{"formula": "SrNiTeO6", "sg": "P312", "xc": "DFT-r2SCAN", "bulk modulus [GPa]": 112}
{"formula": "TaNbWMo", "sg": "#216", "case": "[001] axis strained uniaxially by +2.25%", "xc": "DFT (LDA)", "density of states within about 0.2 eV of the Fermi level [states/eV per atom]": 0.575, "mean Fermi velocity [10⁵ m/s]": 8.103, "energy relative to the unstrained cell [meV/atom]": 6.988, "uniaxial stress, positive in tension [GPa]": 6.487}
{"formula": "EuGaGe", "sg": "#194", "xc": "SevenNet-0 (machine-learned potential)", "volume [Å³/atom]": 24, "experiment": "volume 23.68 Å³/atom (292 K, diffraction)"}
{"formula": "Pb₂Sn₂HgS₅", "sg": "#8", "case": "(001) plane strained biaxially by +1.5%", "xc": "PET-OMat-S (machine-learned potential)", "energy relative to the unstrained cell [meV/atom]": 1.632, "mean in-plane stress, positive in tension [GPa]": 0.646}
{"formula": "ordered Hf₀.₇₅Zr₀.₂₅O₂", "sg": "#9", "xc": "DFT-r2SCAN", "hole mass (harmonic mean over directions) [m_e]": 1.085, "energy relative to the Pm order [meV/atom]": -0.084}
{"formula": "Ta5Rh", "sg": "Cmmm", "xc": "r²SCAN+D3(BJ)-ATM", "density of states within about 0.2 eV of the Fermi level [states/eV per atom]": 0.684}
{"formula": "ordered Sn₁.₂₅Si₀.₇₅Pb", "sg": "#156", "xc": "PET-OMat-S (machine-learned potential)", "bulk modulus [GPa]": 37}
{"formula": "LaCuNb₂O₇Cl", "sg": "#123", "xc": "PET-OMat-S (machine-learned potential)", "volume [Å³/atom]": 15}